Calculated properties

TiFeCoSi (F$\bar{4}$3m), +1.5% equibiaxial strain in (001) by HSE06 -> net magnetic moment 0.25 μB per atom [measured: unstrained TiFeCoSi (F-43m): saturation moment per atom 0.3108 μB (magnetometry)]
ReAg8 (I4/mmm) by HSEsol -> calculated band gap 0.00 eV
CdZn3Se3Te (Cm) by PBEsol -> volume 25.1 Å³ per atom
Mg3Pd2AuGa3 (P-62m) by PBEsol -> density of states within about 0.2 eV of the Fermi level 0.348 states/eV per atom, shear modulus (Hill average) 39.35 GPa, Young's modulus (Hill average) 103.7 GPa, elastic constant C11 167.9 GPa, elastic constant C12 79.48 GPa, elastic constant C13 72.61 GPa
Ge$_5$SSe$_3$Te (R3m), +1% (0001) biaxial strain, out-of-plane dimension fixed by PBEsol -> lowest optical phonon at the zone centre (negative if imaginary) 38.76 cm⁻¹
GaAl$_2$P$_2$Sb (I$\bar{4}$m2), +3% (001) biaxial strain, out-of-plane dimension fixed by vdW-DF3-opt2 -> calculated band gap 0.96 eV
YFI$_2$ (P6$_3$/mmc) by vdW-DF3-opt1 -> calculated smallest direct gap 2.491 eV
PtNiAgAl$_3$ (P4mm) by SCAN (remark: doubtful: it includes the strain energy of another functional's geometry) -> formation energy -0.70 eV per atom